DFT results

A neutral Ta-on-Nb antisite defect in MgNbO6Ta (P42nm) (cell size N_atoms = 36) was studied in HSE06@PBE, where its theoretical max. energy gap near EF equals 4.457 eV and its theoretical energy gap between occupied and unoccupied states equals 4.457 eV.
Within PBEsol, TaNbN2 (Imm2) is found to have a theoretical max. energy gap near EF of 0.428 eV and a theoretical energy gap between occupied and unoccupied states of 0.428 eV.
A neutral Sn vacancy (site 4 of 4) in Ge2SeSn4Te5 (P3m1) (cell size N_atoms = 36) was studied in PBE, where its theoretical max. energy gap near EF equals 0.401 eV and its theoretical energy gap between occupied and unoccupied states equals 0.000 eV.
Within HSE06@PBE, willemite-II silicon nitride is found to have a theoretical max. energy gap near EF of 5.487 eV and a theoretical energy gap between occupied and unoccupied states of 5.487 eV. As measured, Si3N4 (cubic spinel, Fd-3m) has a band gap of 4.8 eV (powder, soft X-ray absorption and emission spectroscopy).
ordered GaP0.2As0.8 (Cm) was studied in rSCAN, where its theoretical max. energy gap near EF equals 1.151 eV and its theoretical energy gap between occupied and unoccupied states equals 1.151 eV. Experimentally, GaP0.2As0.8 (alloy, F-43m) has a band gap of 1.62 eV (300 K).
Se substituting for I (site 3 of 6) in 6H-CdI2 (P3m1) (4.17% Se) was studied in HSE03, where its theoretical max. energy gap near EF equals 2.540 eV, its theoretical energy gap between occupied and unoccupied states equals 0.000 eV, its cell spin magnetic moment equals 1 Bohr magnetons and its largest local spin magnetic moment μ_spin equals 0.327 Bohr magnetons. Experimentally, undoped CdI2 (phase not stated) has a band gap of 3.5 eV.
Within HSE06@PBE, a neutral Si-on-Ge antisite defect (site 2 of 3) in ordered Ge0.375Si0.625 (Pmm2) (cell size N_atoms = 32) is found to have a theoretical max. energy gap near EF of 0.960 eV and a theoretical energy gap between occupied and unoccupied states of 0.960 eV.
A neutral Zr-on-Hf antisite (8-fold site) in Hf3ZrO8 (I-42m) (24-atom cell) was studied in PBEsol, where its theoretical max. energy gap near EF equals 4.343 eV and its theoretical energy gap between occupied and unoccupied states equals 4.343 eV.
BiSb3Te6 (P1) was studied in r2SCAN+D3(BJ), where its theoretical max. energy gap near EF equals 0.402 eV and its theoretical energy gap between occupied and unoccupied states equals 0.402 eV. Measurements on BiSb3Te6 (alloy, R-3m) find a band gap of 0.17 eV (FTIR absorption edge).
CdMg4O6Zn (P2/m) was studied in LDA, where its theoretical max. energy gap near EF equals 2.434 eV and its theoretical energy gap between occupied and unoccupied states equals 2.434 eV.
Within r2SCAN, Sr2MgB2O6 (C2/m) is found to have a theoretical max. energy gap near EF of 5.259 eV and a theoretical energy gap between occupied and unoccupied states of 5.259 eV. Measurements on it find an optical gap of 7.21 eV (single crystal, UV cut-off edge in transmission).
NbO5Ta (Pmn21) was studied in RPBE, where its theoretical max. energy gap near EF equals 1.952 eV and its theoretical energy gap between occupied and unoccupied states equals 1.952 eV.
Within PBEsol, I substituting for Te in Cd5S3SeTe (R3m) (1 in 4) is found to have a theoretical max. energy gap near EF of 0.317 eV and a theoretical energy gap between occupied and unoccupied states of 0.000 eV.
Mg substituting for Si (site 1 of 8) in GeSi4 (Cm) (1 in 24) was studied in HSE06, where its theoretical max. energy gap near EF equals 0.387 eV and its theoretical energy gap between occupied and unoccupied states equals 0.000 eV. When Si0.8Ge0.2 (alloy, amorphous) is measured, the optical gap is 1.62 eV (film, hydrogenated (a-Si1-xGex:H), glow discharge).
Substitutional Sb on the Ge site (site 3 of 3) in ordered Ge0.3Si0.7 (P1) (1-in-9 replacement) was studied in r2SCAN (remark: doubtful: the k-points may have missed a band edge, or a crossing of bands), where its theoretical max. energy gap near EF equals 0.660 eV and its theoretical energy gap between occupied and unoccupied states equals 0.000 eV. Experiment gives Ge0.3Si0.7 (alloy, amorphous) an optical gap of 1.5 eV (film, hydrogenated (a-SiGe:H), Tauc plot).
Within PBE0+D3(BJ)-ATM, Cd substituting for In in ScInSi2O7 (C2) (1 in 4) is found to have a theoretical max. energy gap near EF of 4.923 eV, a theoretical energy gap between occupied and unoccupied states of 1.092 eV, a cell spin magnetic moment of 1 Bohr magnetons and a largest local spin magnetic moment μ_spin of 0.197 Bohr magnetons.
Neutral interstitial H in yttrium(III) oxide (Y2O3) (R-3c) (cell size N_atoms = 30) was studied in HSE06@PBE (remark: doubtful), where its theoretical max. energy gap near EF equals 2.627 eV. In experiments on undoped Y2O3 (Ia-3), the band gap is 5.6 eV (approximate).
Within HSE06, a neutral Se vacancy (site 2 of 3) in ordered WS0.5Se1.5 (P3m1) (cell size N_atoms = 24) is found to have a theoretical max. energy gap near EF of 0.775 eV and a theoretical energy gap between occupied and unoccupied states of 0.775 eV.
Within WC, substitutional Rb on the Ba site in BaF2I2Sr (R-3m) (1-in-4 replacement) (remark: doubtful: the moment doesn't fit the electron count, so bands are partly filled on this k-mesh) is found to have a theoretical max. energy gap near EF of 1.860 eV and a theoretical energy gap between occupied and unoccupied states of 0.000 eV.
Within PBE+D3(BJ), substitutional Te on the I site in antimony sulfide iodide (SbSI) (Pnma) (1-in-8 replacement) is found to have a theoretical max. energy gap near EF of 1.017 eV and a theoretical energy gap between occupied and unoccupied states of 0.030 eV. Measurements on undoped SbSI (paraelectric orthorhombic Pnma) find a band gap of 1.89 eV (single crystal, 300 K, optical absorption spectroscopy).
perovskite barium zirconium sulfide (Pnma) was studied in PBEsol, where its theoretical max. energy gap near EF equals 0.590 eV and its theoretical energy gap between occupied and unoccupied states equals 0.590 eV. Measurements on it find a band gap of 1.7 eV (distorted perovskite, powder, photoluminescence and diffuse reflectance).
Neutral interstitial Al in lithium metaaluminate (LiAlO2) (P41212) (cell size N_atoms = 32) was studied in PBEsol, where its theoretical max. energy gap near EF equals 1.687 eV and its theoretical energy gap between occupied and unoccupied states equals 0.437 eV.
Substitutional La on the Y site (site 1 of 2) in Ni2SiTeY2 (R3m) (1-in-8 replacement) was studied in PBEsol0, where its theoretical max. energy gap near EF equals 1.257 eV and its theoretical energy gap between occupied and unoccupied states equals 1.257 eV.
Substitutional Zn on the Ga site (site 7 of 8) in ordered GaSe0.625S0.375 (P3m1) (1-in-24 replacement) was studied in LDA, where its theoretical max. energy gap near EF equals 0.416 eV and its theoretical energy gap between occupied and unoccupied states equals 0.000 eV.
A neutral As vacancy (site 1 of 6) in Al2As3Ga (Cm) (cell size N_atoms = 36) was studied in LDA, where its theoretical max. energy gap near EF equals 0.592 eV and its theoretical energy gap between occupied and unoccupied states equals 0.000 eV.
Within HSE06, ordered Cd0.8Zn0.2Se (I-4m2) is found to have a theoretical max. energy gap near EF of 1.616 eV and a theoretical energy gap between occupied and unoccupied states of 1.616 eV.
A neutral S vacancy (site 3 of 3) in ordered MoS1.5Te0.5 (P3m1) (cell size N_atoms = 24) was studied in r2SCANh, where its theoretical max. energy gap near EF equals 0.262 eV and its theoretical energy gap between occupied and unoccupied states equals 0.262 eV.
Within r2SCAN+D3(BJ), Al3GaO6 (Cm) is found to have a theoretical max. energy gap near EF of 4.763 eV and a theoretical energy gap between occupied and unoccupied states of 4.763 eV. When Al3GaO6 (alloy, R-3c) is measured, the band gap is 7.88 eV (film, XPS energy-loss onset).
Within HSE06, HgMgS4Zn2 (P3m1) is found to have a theoretical max. energy gap near EF of 1.951 eV and a theoretical energy gap between occupied and unoccupied states of 1.951 eV.
C substituting for N (site 3 of 4) in Y6InAlN8 (C2/m) (6.25% C) was studied in PBEsol, where its theoretical max. energy gap near EF equals 0.300 eV and its theoretical energy gap between occupied and unoccupied states equals 0.101 eV.
B1 strontia was studied in PBEsol, where its theoretical max. energy gap near EF equals 3.152 eV and its theoretical energy gap between occupied and unoccupied states equals 3.152 eV. Experimentally, it has a band gap of 5.7 eV.
Al12As9P2Sb (Pm) was studied in LAK, where its theoretical max. energy gap near EF equals 1.936 eV and its theoretical energy gap between occupied and unoccupied states equals 1.936 eV.